Compound & Space group & Method & Result & measured \\
\hline
SnSiO₃ & #148 & r2SCAN & theoretical density 4.633 g/cm3; ⟨dNN⟩ 1.848 Å; lattice constant a 4.704 Å; unit-cell parameter c 21.86 Å; mean distance d_avg of the 3 nearest atoms from the Sn site 2.129 Å & - \\
francium zinc antimonide Fr₄ZnSb₂ & #166 & HSE06 & theoretical density 5.068 g/cm3; ⟨dNN⟩ 3.346 Å; lattice constant a 6.656 Å; unit-cell parameter c 30.77 Å; average first-shell bond length around the Sb site 2.502 Å & - \\
LiHS & #40 & r2SCAN & theoretical density 1.409 g/cm3; ⟨dNN⟩ 1.724 Å; lattice constant a 6.110 Å; b lattice parameter 5.570 Å; unit-cell parameter c 5.543 Å; average first-shell bond length around the S site 1.344 Å & a = 6.157, b = 5.618, c = 5.515 Å (diffraction, on the paper's own axes); LiHS (P42/mmc): density = 1.38 g/cm³ \\
Cd4SnSe2Te3 & R3m & r2SCAN & theoretical density 6.911 g/cm3; ⟨dNN⟩ 2.951 Å; lattice constant a 4.221 Å; unit-cell parameter c 51.82 Å; mean distance d_avg of the 6 nearest atoms from the Cd site 2.964 Å & - \\
Sr-La-Pd-Au compound SrLaPd₆Au₄ & #71 & r2SCAN & theoretical density 11.69 g/cm3; ⟨dNN⟩ 2.811 Å; lattice constant a 5.511 Å; b lattice parameter 8.929 Å; unit-cell parameter c 9.544 Å; mean interatomic distance between strontium and its 18 nearest neighbouring atoms 3.426 Å & - \\
hcp Ag & P63/mmc & PBEsol & theoretical density 10.73 g/cm3; ⟨dNN⟩ 2.867 Å; lattice constant a 2.870 Å; unit-cell parameter c 4.679 Å; mean distance d_avg of the 12 nearest atoms from the Ag site 2.868 Å & a = 2.93, c = 4.79 Å (diffraction); Ag (Fm-3m): density = 10524 kg/m³, or 10.524 g/cm³ (293 K, purest) \\
CdHg3Zn2Te6 & P3m1 & r2SCAN & theoretical density 6.738 g/cm3; ⟨dNN⟩ 2.746 Å; lattice constant a 4.530 Å; unit-cell parameter c 22.33 Å; mean distance d_avg of the 4 nearest atoms from the Te site 2.782 Å & - \\
ordered Rb₀.₅Na₀.₅IO₃ & #6 & HSE06 & theoretical density 3.955 g/cm3; ⟨dNN⟩ 1.974 Å; lattice constant a 4.619 Å; b lattice parameter 6.265 Å; unit-cell parameter c 6.685 Å; conventional-cell β 95.92 deg & - \\